First-principles data

Crystal, Space group, System, Theory, Remark, Result, lab value
Ba2PdAuP2, P-6m2, at 6 GPa, DFT (r2SCAN), without LO-TO splitting, highest zone-center phonon 287 cm⁻¹, -
AuFeI4, "I-4, #82", -, DFT (PBEsol), not the ground state, density of states within about 0.2 eV of the Fermi level 0.371 states/eV per atom; spin polarisation near the Fermi level -17.36 %; largest spin moment on one atom 3.465 μB, -
Br3ClHgK2, "Cm, #8", -, r2SCAN+SOC, -, volume 33.0 Å³ per atom, -
C3GeMoTi, "P3m1, #156", -0.8% (0001) biaxial strain, DFT (r2SCAN), -, volume 12.5 Å³ per atom, -
Cu4K2LiNaSe4, "C2/m, #12", -, HISS, -, transverse speed of sound in a polycrystal 2.256 km/s; elastic Debye temperature 269.4 K, -
Cd3S3SnTe, "R3m, #160", keeping the Cd3ZnS3Te lattice, DFT (PBEsol), without LO-TO splitting, highest zone-center phonon 280 cm⁻¹, -
H2K2Te, "C2/c, #15", -, SCAN+rVV10, doubtful, hole mass (harmonic mean over directions) 3.772 m_e, -
TiP-type HfP, -, -, DFT (r2SCAN), -, lattice constant a 3.665 Å; lattice constant c 12.35 Å; density 9.684 g/cm³; mean distance to the nearest neighbour 2.589 Å, "a = 3.65, c = 12.38 Å (TiAs type, 298 K), density = 9.742 g/cm³ (X-ray)"
AlMnRh2, "Fm-3m, #225", -, DFT (r2SCAN), -, lowest optical phonon at the zone centre (negative if imaginary) 198.4 cm⁻¹, -
MgZnO2, P-4m2, +2% biaxial strain in the (001) plane, B3LYP, -, calculated smallest direct gap 3.869 eV, "MgZnO2 (alloy, P63mc): band gap = 4.5 eV (film)"
Sb8Te5S7, Pm, -, TASK, -, electron effective mass 0.32 electron masses, -
Al3NiPd2, "P4/mmm, #123", -, DFT (PBEsol), -, "density of states within about 0.2 eV of the Fermi level 0.361 states/eV per atom; Drude plasma energy (mean over directions) 7.189 eV; Drude plasma energy (in the basal plane) 7.404 eV; Drude plasma energy (along c) 6.740 eV; resistivity times mean free path, ρλ (mean over directions) 8.524 10⁻¹⁶ Ω m²; resistivity times mean free path, ρλ (in the basal plane) 7.962 10⁻¹⁶ Ω m²", -
L12 TiAl3, Pm-3m, -0.5% uniaxial strain along [110], GW (G0W0@PBE), -, density of states within about 0.2 eV of the Fermi level 0.616 states/eV per atom; mean Fermi velocity 5.281 10⁵ m/s, -
BeZn4S5, I-4m2, -, AM05, -, hole mass (harmonic mean over directions) 0.419 m_e, -
Br4CsKPd, "I-4m2, #119", -, MACE-MPA-0 (machine-learned potential), -, transverse speed of sound in a polycrystal 1.151 km/s; elastic Debye temperature 109.5 K, -
HgIn2SeTe3, "P1, #1", -, PET-OMat-S (machine-learned potential), -, volume 35.8 Å³ per atom, -